| compound | symmetry | case | functional | remark | result | observed |
|---|---|---|---|---|---|---|
| cubic SrSnF6 | Fm-3m, cubic | (001) face, 8.7 Å thin film | PBEsol+D3(BJ) | - | calculated smallest valence-to-conduction band gap at the same k-point 4.981 eV | - |
| cotunnite HfO2 | Pnma, orthorhombic | substitutional Mn on the Hf site (Mn_Hf), 1 out of 8 | PBEsol | - | net spin magnetisation per cell 3 μ_B | - |
| sudovikovite (PtSe2) | - | substitutional Te on the Pt site (Te_Pt), 1 out of 9 | SevenNet-l3i5 (machine-learned potential) | doubtful: it includes the strain energy of another functional's geometry | substitution energy E_sub 1.11 eV | - |
| tetragonal AgFeRh4AlGa | I-4m2, tetragonal | - | MS1 | doubtful: it includes the strain energy of another functional's geometry | enthalpy of formation -0.48 eV atom⁻¹ | - |
| ZnO | I4/m | - | HSEsol | - | calculated band gap E_g 2.67 eV | ZnO (hexagonal): band gap = 3.2 eV (300 K, direct) |
| Cu2ZnAlTe4 | I-42m | S substituting for Te, 1 in 16 | r2SCAN+D3(BJ)-ATM | - | density of electronic states g(E) within roughly 0.4 eV on either side of the Fermi level 0.434 states/eV per atom | - |
| ZnBi2O6 | P-31m | neutral Bi interstitial, 27-atom cell | r2SCAN | doubtful: the cells may differ in a second way, such as a distortion that only some of them made, so their differences needn't come from the stated change | calculated largest gap near E_F 0.211 eV; calculated HOMO-LUMO gap 0.000 eV | undoped ZnBi2O6 (P42/mnm): optical gap = 1.53 eV (diffuse reflectance) |
| Na2AgPO4 | I-42m | - | PBEsol | - | bulk modulus K 67 GPa | - |
| Al3PAsSb | C2221 | - | MACE-MPA-0 (machine-learned potential) | without LO-TO splitting | ω_max(Γ) 391 cm⁻¹ | - |
| tetragonal NbNi | P4/mmm, tetragonal | (110) face, 9.6 Å thin film | PBEsol | - | density of electronic states g(E) within roughly 0.2 eV on either side of the Fermi level 1.054 states/eV per atom | - |
| orthorhombic ordered Ta0.5Nb0.5Mo | Cmm2, orthorhombic | (010) face, 6.9 Å thin film | HSE06 | doubtful: it includes the strain energy of another functional's geometry | surface energy 2.92 J m⁻² | - |
| trigonal Ca4Mg3H14 | P31m, trigonal | neutral vacancy on the Mg sublattice (V_Mg), supercell size: 63 atoms | PBEsol | - | calculated largest gap near E_F 2.436 eV; calculated HOMO-LUMO gap 2.436 eV | - |
| Ruddlesden-Popper Sr2TiO4 | I4/mmm, tetragonal | substitutional Gd on the Ti site (Gd_Ti), 1 out of 5 | HSE06 | - | calculated largest gap near E_F 2.647 eV; calculated HOMO-LUMO gap 1.249 eV; net spin magnetisation per cell 6 μ_B; largest on-site spin moment 6.648 μ_B | undoped Sr2TiO4 (I4/mmm): band gap = 3.52 eV (powder, 295 K, diffuse reflectance) |
| orthorhombic Ba2PdO3 | Immm, orthorhombic | (001) face, 13.2 Å thin film | r2SCAN | - | mean nearest-neighbour (NN) spacing 2.259 Å; geometric slab thickness excluding atomic radii 10.73 Å; shortest nearest-neighbor distance 2.045 Å | - |
| rhombohedral TaWMo4Al2 | R-3m, rhombohedral | (11-20) face, 11.1 Å thin film | SOGGA | doubtful: it includes the strain energy of another functional's geometry | surface energy 2.67 J m⁻² | - |
| tetragonal Y2Co2In | P4/mbm, tetragonal | - | HISS | doubtful: it relaxed to a cell whose proportions differ from the given one's by over 8% | calculated band gap E_g 0.00 eV | - |
| CoIn2 | Fddd | (100) surface, 7.7 Å film | HISS | - | net spin moment 0.59 μB per atom | - |
| Ti5ZnGa2 | I4/mmm | (100) surface, 9.9 Å film | HSE06 | doubtful: it includes the strain energy of another functional's geometry | surface energy 1.82 J m⁻² | - |
| TiPd2In | Fm-3m | (110) surface, 11.2 Å film | r2SCAN | - | mean nearest-neighbour (NN) spacing 2.683 Å; geometric slab thickness excluding atomic radii 9.386 Å; shortest nearest-neighbor distance 2.631 Å | - |
| tetragonal GeS2 | I-42d, tetragonal | substitutional Pd on the Ge site (Pd_Ge), 1 out of 10 | r2SCAN | - | lattice parameter a 5.775 Å; c 8.734 Å; average nearest-neighbor distance at the 4-coordinate dopant site 2.286 Å; relative change in volume per atom 0.184 % | - |
| tetragonal Pt5GaBi | P4/mmm, tetragonal | substitutional Sn on the Bi site (Sn_Bi), 1 out of 4 | HSE06 | - | substitution energy E_sub -1.02 eV | - |
| rhombohedral Bi2Te3 | R-3m | sheet, 1 layer | LDA | - | directionally averaged hole effective mass (harmonic mean) 0.483 m_e | - |
| triclinic GaPOS3 | P1, triclinic | neutral antisite P on the Ga sublattice (P_Ga), supercell size: 36 atoms | r2SCAN+rVV10 | - | calculated largest gap near E_F 2.243 eV; calculated HOMO-LUMO gap 2.243 eV | - |
| tetragonal LaCo2BP | I4mm, tetragonal | neutral vacancy on the Co sublattice (V_Co), supercell size: 25 atoms | r2SCAN | - | mean outward NN displacement Δr around the defect -0.131 Å; largest displacement magnitude among host-lattice atoms 0.269 Å | - |